Calculations on a (11-20)-oriented InGaAs₂ surface (P3m1) (4.1 Å film) with BLYP yield an ionization potential of 5.06 eV.

Calculations on a (110) film of LiZnP (about 14 Å thick, with Ag for the outermost Li) with GGA-PBE yield an ionization potential of 4.53 eV.

With GGA-PBEsol, we obtain for a (0 0 1)-oriented cubic sodium selenoantimonate surface (I-43m) (14.8 Å film) an ionization potential of 5.65 eV.

With r²SCAN, we obtain for a two-dimensional crystal of ZrAsBr (P3m1) (3 layers) (remark: doubtful) an ionization potential of 3.84 eV.

Calculations on a two-dimensional crystal of Mg₄H₂O₅ (P-3m1) (2 layers) with PBE+D3(BJ) yield an ionization potential of 3.63 eV.

Calculations on a (11-20)-oriented In₂PAs surface (R3m) (8.5 Å film) with r²SCAN yield an ionization potential of 5.30 eV.

Calculations on a sheet of BiSbSeTe2 (P21/m) (2 layers) with r2SCAN+rVV10 yield an ionization potential of 5.16 eV.

Calculations on a (0 1 0)-oriented alpha-HAlO₂ surface (7.1 Å film) with HSE06@PBE yield an ionization potential of 7.90 eV.

Calculations on the (100) surface of CdZn4S5 (I-4m2) (3.9 Å film) with GGA-PBE yield an ionization potential of 5.94 eV.

With LDA, we obtain for a (1 1 0)-oriented rock-salt rubidium bromide surface (Fm-3m) (12.1 Å film) an ionization potential of 5.28 eV.

Calculations on a two-dimensional crystal of Al₂In₃GaSe₆ with PBE+D3(BJ) (remark: doubtful) yield an ionization potential of 5.70 eV.

With vdW-DF-cx, we obtain for a (11-20)-oriented InGaN₂ surface (R3m) (6.8 Å film) an ionization potential of 5.32 eV.

With PBE+D4, we obtain for a two-dimensional crystal of bismuth(III) telluride (R-3m) (1 layer) an ionization potential of 4.57 eV. As measured, Bi2Te3 (R-3m) has an ionisation energy of 5.3 eV (photoemission threshold).

Calculations on a two-dimensional crystal of lithium hydroxide with GGA-PBE yield an ionization potential of 5.12 eV.

Calculations on a slab model of the (11-20) surface of In₂SbBi (about 7 Å thick ({110} on the underlying cubic axes), with As for the outermost Bi) with rSCAN yield an ionization potential of 4.96 eV.

Calculations on a two-dimensional crystal of Ge₂SSe (Pmc2₁) (3 layers) with LDA (remark: doubtful) yield an ionization potential of 5.03 eV. Experimentally, Ge2SSe (alloy, Pnma) has an ionisation energy of 5.6 eV (XPS).

With vdW-DF-cx, we obtain for a (1 1 0)-oriented zinc-blende gallium(III) nitride surface (F-43m) (8.0 Å film) an ionization potential of 5.84 eV. Measurements on GaN (P63mc) find an ionisation energy of 7.5 eV (p-type; sum of electron affinity and band gap).

With r²SCAN, we obtain for a sheet of Ge2PBr (Pmn21) (1 layer) an ionization potential of 5.69 eV.

With GGA-PBEsol, we obtain for the (010) surface of HfZrO4 (Pc) (10.1 Å film) an ionization potential of 7.09 eV.

Calculations on a two-dimensional crystal of Si₄H with HSE yield an ionization potential of 4.94 eV.

With LAK, we obtain for a two-dimensional crystal of MgFeClI₃ (remark: doubtful) an ionization potential of 5.37 eV.

Calculations on a two-dimensional crystal of PbMnCl₂I₂ (P2/m) (1 layer) with PBE+D3(BJ) yield an ionization potential of 5.99 eV.

With GGA-PBEsol, we obtain for the (001) surface of BaCeO3 (Pnma) (9.3 Å film) an ionization potential of 5.10 eV.

With GGA-PBEsol, we obtain for a (11-20)-oriented Cd₂Hg₂S₃Se surface (P3m1) (4.3 Å film) an ionization potential of 5.83 eV.

Calculations on a sheet of WMoTe4 with HSE06@PBE yield an ionization potential of 4.85 eV.

Calculations on the (11-20) surface of PbSiGe2 (R3m) (4.2 Å film) with GGA-PBEsol yield an ionization potential of 4.71 eV.

Calculations on the (110) surface of SrCO3 (Pnma) (5.6 Å film) with PBE0@PBE yield an ionization potential of 7.66 eV.

Calculations on the (0001) surface of ilmenite-type ZnSnO3 (R-3) (9.5 Å film) with HSE06@PBE yield an ionization potential of 8.30 eV.

With GGA-PBE, we obtain for the (100) surface of In2AlNAs2 (Imm2) (7.7 Å film) an ionization potential of 4.78 eV.

With PW91, we obtain for the (11-20) surface of CdHgSe2 (P3m1) (8.7 Å film) an ionization potential of 5.58 eV.

With GGA-PBEsol, we obtain for a (1 0 0)-oriented Zn₅S₂Se₂Te surface (Imm2) (6.0 Å film) an ionization potential of 5.17 eV.

Calculations on a (1 1 0)-oriented gallium(III) arsenide surface (18.1 Å film) with HSE06@PBE yield an ionization potential of 5.24 eV. In the lab, the (110) surface of GaAs (F-43m) shows an ionisation energy of 5.47 eV ((110) face).